Experimentally, NaO3Ta (Pnma) has a band gap of 4.0 eV (perovskite, powder, solid-state synthesis at 850 °C). With LDA, we obtain for orthorhombic NaO3Ta (Pnma, no. 62) a calculated bandgap of 2.51 eV.
Calculations on Ti2CuAl (P4/mmm) (+1% biaxial strain in the (001) plane) with TPSS yield a calculated bandgap of 0.00 eV.
Calculations on GaInPSb (Pmm2, no. 25) (-1.6% biaxial strain in the (001) plane) with GGA-PBE yield a calculated bandgap of 0.00 eV.
With HSE06@PBE, we obtain for CaCdF4 (R-3m, no. 166) a calculated bandgap of 6.27 eV.
Calculations on C4Hf2MoZr (C2/m, no. 12) (+4.5% shear strain between [100] and [010]) with GGA-PBEsol yield a calculated bandgap of 0.00 eV.
With GW (G0W0 from PBEsol), we obtain for ordered Ge0.25Si0.75O2 (Cmmm, no. 65) a calculated bandgap of 6.22 eV.
Calculations on GaAlN2 (P3m1) with GW (G0W0 from PBE) yield a calculated bandgap of 4.06 eV.
When BiNSr3 (Pm-3m) is measured, the optical gap is 0.89 eV (at an unstated temperature, by diffuse reflectance, on a powder). Calculations on antiperovskite BiNSr3 with HSE yield a calculated bandgap of 0.90 eV.
Experiment gives W0.5Mo0.5Se2 (monolayer, P63/mmc) an optical gap of 1.65 eV (monolayer, 12 K, photoluminescence). Calculations on ordered W0.5Mo0.5Se2 (Pmma, no. 51) (+1% biaxial strain in the (001) plane) with LDA yield a calculated bandgap of 0.77 eV.
Calculations on SrCuOSe (Cmcm) (on the lattice of SrCuOS) with GGA-PBEsol yield a calculated bandgap of 0.00 eV.
Calculations on Al4As5Ga3P2 (Cm, no. 8) (-1% biaxial strain in the (010) plane) with GGA-PBE yield a calculated bandgap of 1.36 eV.
Calculations on a free-standing 2D crystal of BrNZn2 (+2% biaxial strain in its plane) with GGA-PBE yield a calculated bandgap of 0.63 eV.